Within HSE06, Ba2Y2Li3Ag (I4mm) is found to have a bulk modulus of 20 GPa.

hexagonal AuSrP (P-6m2, No. 187) was studied in rSCAN, where its density of states within about 0.2 eV of the Fermi level equals 0.234 states/eV per atom and its mean Fermi velocity equals 3.904 10⁵ m/s.

rhombohedral Nb$_{6}$C$_{3}$N (R3, No. 146) was studied in PBEsol (remark: without LO-TO splitting), where its highest zone-center phonon frequency equals 664 cm-1.

2H-niobium(IV) sulfide (+2.4% biaxial strain in the (0001) plane, other dimensions held) was studied in GFN1-xTB (tight binding) (remark: doubtful: it relaxed to a cell whose proportions differ from the given one's by over 8%), where its computed band gap equals 0.00 eV. When unstrained NbS2 (P63/mmc) is measured, the band gap is 0 eV (a metal, no gap).

Within r2SCAN, orthorhombic platinum monogermanide (+1.5% biaxial strain in the (100) plane) (remark: without LO-TO splitting) is found to have a highest zone-center phonon frequency of 246 cm-1.

Li5HBr3F (Cm) was studied in HSE06, where its lowest optical phonon at the zone centre (negative if imaginary) equals -360.0 cm⁻¹.

tetragonal PdTaGe$_{2}$ (P4/nmm, No. 129) was studied in HSE06, where its bulk modulus equals 168 GPa.

Within LDA, tetragonal WGe$_{2}$ (tungsten digermanide) (I4/mmm, No. 139) is found to have a volume of 14.6 Å³/atom.

hexagonal MoTa$_{3}$N$_{4}$ (P-6m2, No. 187) was studied in PBEsol, where its formation energy equals -1.12 eV/atom.

Within HSE06+D3, C2BrNO (P-1) (at 3 GPa) is found to have a computed band gap of 3.88 eV.

Within r2SCAN, MgGeN2 (R3m) (+0.5% uniaxial strain along [0001]) is found to have a mean transverse strain of -0.078 %.

trigonal MoAl$_{2}$Ba$_{3}$O$_{9}$ (P-3m1, No. 164) was studied in rMS-RPBEl, where its formation energy equals -2.57 eV/atom.